DFT results

PBE predicts that Sc₂O₂Te in #139 (+2% uniaxial strain parallel to [001]) has a unit-cell edge length a of 3.718 angstrom, a c lattice constant of 12.07 angstrom, a ρ of 4.968 g cm⁻³, a mean nearest-neighbour distance of 2.349 angstrom, a shortest Sc–X distance (X in the first shell) of 2.106 angstrom and a longest Sc bond length in the first coordination shell of 2.106 angstrom.

PBE predicts that RuRe4 in I4/mmm (at 3 GPa) has a unit-cell edge length a of 2.743 angstrom, a c lattice constant of 19.45 angstrom, a ρ of 19.21 g cm⁻³, a mean nearest-neighbour distance of 2.727 angstrom and a mean distance d_avg of the 12 nearest atoms from the Re site of 2.749 angstrom.

PBEsol predicts that wurtzite BeO in #186 (+1.6% uniaxial strain parallel to [0001]) has a unit-cell edge length a of 2.690 angstrom, a c lattice constant of 4.448 angstrom, a ρ of 2.981 g cm⁻³, a mean nearest-neighbour distance of 1.648 angstrom, a shortest O–X distance (X in the first shell) of 1.648 angstrom and a longest O bond length in the first coordination shell of 1.673 angstrom. In experiments on unstrained BeO (P63mc), the density is 3.025 g/cm³ (given as specific gravity). In experiments on unstrained BeO (hexagonal, P63mc), a = 2.69, c = 4.37 Å.

r2SCAN gives Pt3Ni4Ge3Si in P3m1 (+0.8% biaxial strain in the (0001) plane) a unit-cell edge length a of 3.930 angstrom, a c lattice constant of 11.71 angstrom, a ρ of 11.30 g cm⁻³, a mean nearest-neighbour distance of 2.417 angstrom, a shortest Ni–X distance (X in the first shell) of 2.292 angstrom and a longest Ni bond length in the first coordination shell of 2.844 angstrom.

PBEsol gives Rb₄HCl₃ in #123 a unit-cell edge length a of 4.567 angstrom, a c lattice constant of 12.82 angstrom, a ρ of 2.788 g cm⁻³ and a mean nearest-neighbour distance of 3.153 angstrom.

r2SCAN+D3(BJ) gives 1T-TiSe₂ (-2% (0001) biaxial strain) a unit-cell edge length a of 3.464 angstrom, a c lattice constant of 6.111 angstrom, a ρ of 5.381 g cm⁻³, a mean nearest-neighbour distance of 2.531 angstrom, a shortest Ti–X distance (X in the first shell) of 2.531 angstrom and a longest Ti bond length in the first coordination shell of 2.531 angstrom. When unstrained TiSe2 (hexagonal, P-3m1) is measured, the density is 5.26 g/cm³. When unstrained TiSe2 (octahedral, P-3m1) is measured, a = 3.535, c = 6.004 Å.

PBE predicts that ScSb3Se3Te3 in Cm (at 3 GPa) has a unit-cell edge length a of 13.98 angstrom, a lattice constant b of 3.986 angstrom, a c lattice constant of 10.00 angstrom, a ρ of 6.139 g cm⁻³, a mean nearest-neighbour distance of 2.763 angstrom and a shortest Sb–X distance (X in the first shell) of 2.719 angstrom.

PBE+D3(BJ) predicts that Bi₂Te₂Se in #160 (-1.6% uniaxial strain parallel to [11̄00]) has a unit-cell edge length a of 4.262 angstrom, a c lattice constant of 29.71 angstrom, a ρ of 7.936 g cm⁻³, a mean nearest-neighbour distance of 3.012 angstrom, a shortest Bi–X distance (X in the first shell) of 2.892 angstrom and a longest Bi bond length in the first coordination shell of 3.261 angstrom. When unstrained Bi2Te2Se (kawazulite, R-3m) is measured, the density is 8.08 g/cm³ (calculated from X-ray cell).

PBE predicts that intermetallic VNi₁₅Al₄ in #123 has a unit-cell edge length a of 3.556 angstrom and a c lattice constant of 17.74 angstrom.

r2SCAN gives intermetallic AuPb₂Sn₂ in #37 a unit-cell edge length a of 6.748 angstrom, a lattice constant b of 12.08 angstrom, a c lattice constant of 6.742 angstrom, a ρ of 10.26 g cm⁻³, a mean nearest-neighbour distance of 2.928 angstrom and a shortest Au–X distance (X in the first shell) of 2.874 angstrom.

PBEsol predicts that ordered InP₀.₅As₀.₅ in #160 has a unit-cell edge length a of 4.232 angstrom, a c lattice constant of 82.93 angstrom, a ρ of 5.199 g cm⁻³, a mean nearest-neighbour distance of 2.573 angstrom, a shortest P–X distance (X in the first shell) of 2.548 angstrom and a longest P bond length in the first coordination shell of 2.573 angstrom.

r2SCAN gives white tin (Sn) a unit-cell edge length a of 5.876 angstrom, a c lattice constant of 3.196 angstrom, a ρ of 7.145 g cm⁻³ and a mean nearest-neighbour distance of 3.045 angstrom. In the lab, it shows a = 5.83 Å (β) and a density of 7.28 g/cm³ (body-centred tetragonal).

PBE+U gives ilmenite-type MnSnO₃ in #148 a unit-cell edge length a of 5.437 angstrom and a c lattice constant of 14.74 angstrom. Measurements on it find a = 5.359, c = 14.505 Å (diffraction).

r2SCAN predicts that HfWCSi in R3m (+1.6% biaxial strain in the (0001) plane) has a unit-cell edge length a of 3.296 angstrom, a c lattice constant of 18.44 angstrom, a ρ of 11.56 g cm⁻³, a mean nearest-neighbour distance of 2.303 angstrom, a shortest W–X distance (X in the first shell) of 2.179 angstrom and a longest W bond length in the first coordination shell of 2.179 angstrom.

PBE predicts that lithium gold sulfide (LiAuS) in #70 has a unit-cell edge length a of 9.011 angstrom, a lattice constant b of 9.142 angstrom, a c lattice constant of 11.31 angstrom, a ρ of 6.730 g cm⁻³, a mean nearest-neighbour distance of 2.408 angstrom and a shortest Au–X distance (X in the first shell) of 2.333 angstrom. In the lab, it shows a = 8.925, b = 8.969, c = 11.206 Å (153 K, diffraction, on the paper's own axes).

LDA gives Hf2WTaO8 in Cmmm (-2% biaxial strain in the (001) plane) a unit-cell edge length a of 6.586 angstrom, a lattice constant b of 6.726 angstrom, a c lattice constant of 6.237 angstrom, a ρ of 10.22 g cm⁻³, a mean nearest-neighbour distance of 2.001 angstrom and a shortest Ta–X distance (X in the first shell) of 1.975 angstrom.

PBE gives ordered Mg₀.₅Zn₀.₅O in #160 (external pressure of 3 GPa) a unit-cell edge length a of 3.246 angstrom, a c lattice constant of 15.78 angstrom, a ρ of 4.211 g cm⁻³, a mean nearest-neighbour distance of 1.975 angstrom, a shortest Zn–X distance (X in the first shell) of 1.987 angstrom and a longest Zn bond length in the first coordination shell of 1.997 angstrom.

PBE gives antiferrodistortive SrTiO₃ a unit-cell edge length a of 5.564 angstrom, a c lattice constant of 7.904 angstrom, a ρ of 4.980 g cm⁻³, a mean nearest-neighbour distance of 2.114 angstrom, a shortest Sr–X distance (X in the first shell) of 2.673 angstrom and a longest Sr bond length in the first coordination shell of 2.909 angstrom. When it is measured, a = 5.51, c = 7.798 Å (tetragonal, below 105 K). When SrTiO3 (cubic, Pm-3m) is measured, the density is 5.116 g/cm³ (single crystal, 293 K).

PBEsol predicts that Zn₄ZrSb₂As₂ in #123 (-1.5% (001) biaxial strain) has a unit-cell edge length a of 3.876 angstrom, a c lattice constant of 12.79 angstrom, a ρ of 6.447 g cm⁻³, a mean nearest-neighbour distance of 2.638 angstrom, a shortest Zn–X distance (X in the first shell) of 2.602 angstrom and a longest Zn bond length in the first coordination shell of 2.741 angstrom.

PBE predicts that MnP-type NiSi has a unit-cell edge length a of 5.198 angstrom, a lattice constant b of 3.338 angstrom, a c lattice constant of 5.637 angstrom, a ρ of 5.893 g cm⁻³, a mean nearest-neighbour distance of 2.288 angstrom and a shortest Ni–X distance (X in the first shell) of 2.288 angstrom. As measured, it has a = 5.186, b = 3.331 Å (orthorhombic Pnma, Pnma setting, powder XRD, on the paper's own axes) and a density of 5.99 g/cm³.

PBE gives tetragonal BaO₂ in #139 a unit-cell edge length a of 3.835 angstrom, a c lattice constant of 6.918 angstrom, a ρ of 5.527 g cm⁻³, a mean nearest-neighbour distance of 1.903 angstrom, a shortest O–X distance (X in the first shell) of 1.499 angstrom and a longest O bond length in the first coordination shell of 1.499 angstrom. Measurements on BaO2 (I4/mmm) find a = 5.351 Å (tetragonal) and a density of 5.43 g/cm³ (tetragonal).

LDA gives hexagonal MoP (-0.8% uniaxial strain parallel to [0001]) a unit-cell edge length a of 3.207 angstrom, a c lattice constant of 3.136 angstrom, a ρ of 7.549 g cm⁻³, a mean nearest-neighbour distance of 2.426 angstrom, a shortest P–X distance (X in the first shell) of 2.426 angstrom and a longest P bond length in the first coordination shell of 2.426 angstrom. Measurements on unstrained MoP (P-6m2) find a density of 7.34 g/cm³. Measurements on unstrained MoP (WC type, P-6m2) find a = 3.23, c = 3.2 Å.

PBE predicts that lead magnesium molybdenum oxide (Pb₂MgMoO₆) in #87 (-1% (001) biaxial strain) has a unit-cell edge length a of 5.589 angstrom, a c lattice constant of 8.200 angstrom, a ρ of 8.176 g cm⁻³, a mean nearest-neighbour distance of 2.089 angstrom, a shortest Mo–X distance (X in the first shell) of 1.929 angstrom and a longest Mo bond length in the first coordination shell of 1.955 angstrom.

PBE predicts that ZrSnTe in P4/nmm has a unit-cell edge length a of 4.108 angstrom, a c lattice constant of 8.786 angstrom, a ρ of 7.561 g cm⁻³ and a mean nearest-neighbour distance of 3.022 angstrom. Experiment gives it a = 4.061, c = 8.705 Å (single crystal, 300 K, single-crystal X-ray diffraction) and a density of 7.826 g/cm³ (tetragonal, calculated from X-ray cell).